- wurtzite CdS (P63mc), +1% uniaxial strain along [0001]: Stillinger-Weber (force field) volume 25 Å³ per atom [lab value: unstrained CdS (P63mc): volume = 25.12 Å³/atom (diffraction)]
- Zr4CN3 (Pmmm): DFT-r2SCAN volume 12 Å³ per atom